DFT results

r²SCAN+U gives monoclinic La4Fe3O12 in P2/m a cell volume per atom of 12.4 A^3/atom. r²SCAN+rVV10 gives monoclinic Cs2AuICl6 in C2/m a formation enthalpy of -1.28 eV per atom. r2SCAN meta-GGA predicts that trigonal CaAu6Bi2 in P3m1 has a theoretical density of 14.13 g/cm3, an E_hull (compound itself excluded from the hull) of 27 meV atom⁻¹, an E_coh of 3.29 eV per atom and a DOS(EF) of 0.29 per eV per atom. r2SCAN meta-GGA gives trigonal NaCdF3 in P-31c a calculated smallest direct gap of 4.13 eV. r2SCAN meta-GGA gives Cu3PS4 in Pmn21 a formation enthalpy of -0.37 eV per atom. r2SCAN meta-GGA gives rhombohedral Ba2Cr2N5 in R-3m a theoretical density of 5.13 g/cm3, an E_hull (compound itself excluded from the hull) of 34 meV atom⁻¹, an E_coh of 4.75 eV per atom and a DOS(EF) of 0.22 per eV per atom. r2SCAN meta-GGA predicts that tetragonal YCo4P2 in P42/mnm has a cell volume per atom of 12.9 A^3/atom. DFT (PBE) predicts that cubic ScCuSn in F-43m (without spin polarization) has a cell volume per atom of 20.2 A^3/atom. r2SCAN meta-GGA predicts that hexagonal WMo4N3 in P-6m2 has a shear modulus μ of 102 GPa and an E of 279 GPa. HSE06 hybrid DFT gives orthorhombic Hf3Ta2O11 in Pnna a magnetic moment of 0.00 Bohr magnetons per atom. r2SCAN meta-GGA gives CeB6 in Pm-3m a formation enthalpy of -0.58 eV per atom. Experimentally, it has a formation enthalpy of -351.6 kJ/mol (298 K). r2SCAN meta-GGA gives SrCaGe in Pnma a theoretical density of 3.63 g/cm3, an E_hull (compound itself excluded from the hull) of -32 meV atom⁻¹ and an E_coh of 3.31 eV per atom. r2SCAN meta-GGA predicts that SrZn2As2 in I4/mmm has a calculated energy band gap of 0.42 eV. r2SCAN meta-GGA gives KAuSe in Cmcm a cell volume per atom of 30.0 A^3/atom. In the lab, KAuSe (Cmcm) shows a volume of 29.27 Å³/atom (diffraction). r2SCAN meta-GGA predicts that rhombohedral EuOF in R-3m (remark: the magnetic order is undecided) has a magnetic moment of 0.00 Bohr magnetons per atom. r2SCAN meta-GGA gives rhombohedral Li4Mg3Hg2 in R3 a calculated energy band gap of 0.00 eV. r2SCAN meta-GGA gives hexagonal GdRhIn in P-62m a formation enthalpy of -0.79 eV per atom. a learned potential, on a structure that the potential relaxed and DFT didn't predicts that rhombohedral Mg2GeVO6 in R3 has a volume of the MLFF-optimized structure without DFT optimization of 9.73 A^3/atom, a formation energy from a machine-learning potential on its own relaxed structure without DFT relaxation of -2.606 eV per atom and a ΔE_MLIP vs. competing phases (MLIP-relaxed, not DFT-relaxed) of 54 meV atom⁻¹. r2SCAN meta-GGA gives WFe2Co3Al4 in R-3m a magnetic moment of 0.00 Bohr magnetons per atom. r2SCAN meta-GGA gives tetragonal NaLi2BN2 in P-421m a cell volume per atom of 11.0 A^3/atom. r2SCAN meta-GGA predicts that NaCl in P-1 has a magnetic moment of 0.00 Bohr magnetons per atom. r2SCAN meta-GGA gives tetragonal ZrTiGa2 in P4/mmm a magnetic moment of 0.00 Bohr magnetons per atom. DFT (PBE) predicts that monoclinic Li14Si3B3 in Pm has a theoretical density of 1.23 g/cm3, an E_hull (compound itself excluded from the hull) of 66 meV atom⁻¹, an E_coh of 2.90 eV per atom and a DOS(EF) of 0.21 per eV per atom. DFT (PBEsol) gives RaCrSe3 in Pnma a theoretical density of 7.01 g/cm3 and a DOS(EF) of 0.67 per eV per atom. HSE06 hybrid DFT predicts that K2MnS2 in Ibam has a calculated smallest direct gap of 3.78 eV. r²SCAN+rVV10 predicts that rhombohedral K2Si2S5 in R3 has a magnetic moment of 0.00 Bohr magnetons per atom. r²SCAN+U gives AlCr2Ta3O12 in I41md a maximum altermagnetic splitting ΔE_max of 0.23 eV, an average AM spin splitting of 0.059 eV and an energy of the lowest non-altermagnetic order relative to the lowest altermagnetic order of 2.4 meV per magnetic atom. r2SCAN meta-GGA predicts that tetragonal Th2FeAl4Ge2 in I4/mmm has a theoretical density of 7.16 g/cm3, an E_hull (compound itself excluded from the hull) of 4 meV atom⁻¹, an E_coh of 4.81 eV per atom and a DOS(EF) of 0.39 per eV per atom. HSE06 hybrid DFT predicts that monoclinic Li2GeWO6 in C2 has a calculated energy band gap of 4.12 eV. r2SCAN meta-GGA predicts that MgB2C2 in Pnma has a formation enthalpy of -0.19 eV per atom. a Pourbaix diagram (r²SCAN, with tabulated energies of ions and oxides) predicts that cubic NiTeSe in P213 has a fraction of non-O, non-H atoms dissolved or released as gas at pH 0 and 0 V of 67 %, a volume ratio of oxygen-containing solid products to the parent phase at pH 0 and 0 V of 0.0 and an energy above the Pourbaix hull at pH = 0 and E = 0 V of 0.24 eV per atom. DFT (PBE) gives Rb2ZrS3 in Cmcm a formation enthalpy of -1.51 eV per atom.